First-principles data

Al2CS (P-4m2) was studied in PET-OMat-S (machine-learned potential) (remark: without LO-TO splitting), where its highest zone-center phonon frequency equals 695 cm⁻¹. Within DFT (PBEsol), PbFe2S4 (I4/m) (remark: without LO-TO splitting) is found to have a highest zone-center phonon frequency of 433 cm⁻¹. BeSe (P4/nmm) (-1% uniaxial strain along [100]) was studied in r²SCAN+D3(BJ) (remark: without LO-TO splitting), where its highest zone-center phonon frequency equals 624 cm⁻¹. Experimentally, BeSe (F-43m) has a highest zone-centre phonon of 501 cm⁻¹ (film, Raman scattering). Eu2FeH6 (Fm-3m) was studied in PBEsol+U (remark: without LO-TO splitting), where its highest zone-center phonon frequency equals 1661 cm⁻¹. Within r²SCAN+D3(BJ), C5P4 (R3c) (pressure: 1 GPa) (remark: without LO-TO splitting) is found to have a highest zone-center phonon frequency of 1558 cm⁻¹. PbCdSTe (Cm) (lattice fixed to that of PbGeSTe) was studied in PET-MAD-S 1.6 (machine-learned potential) (remark: without LO-TO splitting), where its highest zone-center phonon frequency equals 265 cm⁻¹. Within DFT (PBEsol), MgZn2S2Te (P3m1) (remark: without LO-TO splitting) is found to have a highest zone-center phonon frequency of 338 cm⁻¹. BaLaNO (R3m) (biaxially strained by +0.5% in the (10-10) plane) was studied in hybrid DFT (HSE06) (remark: without LO-TO splitting), where its highest zone-center phonon frequency equals 459 cm⁻¹. Within DFT (r2SCAN), YLiS2 (P2/m) (remark: without LO-TO splitting) is found to have a highest zone-center phonon frequency of 400 cm⁻¹. Within SevenNet-l3i5 (machine-learned potential), Pt2Co4AlGa5 (I4/mmm) (remark: without LO-TO splitting) is found to have a highest zone-center phonon frequency of 313 cm⁻¹. Ba2MgIn3 (Cm) (ε_biax = +1.5% in the (001) plane, all other strains zero) was studied in SevenNet-l3i5 (machine-learned potential) (remark: without LO-TO splitting), where its highest zone-center phonon frequency equals 180 cm⁻¹. ordered Mg0.25Cd0.75S (C2/m) was studied in LC-ωPBE (remark: without LO-TO splitting), where its highest zone-center phonon frequency equals 310 cm⁻¹.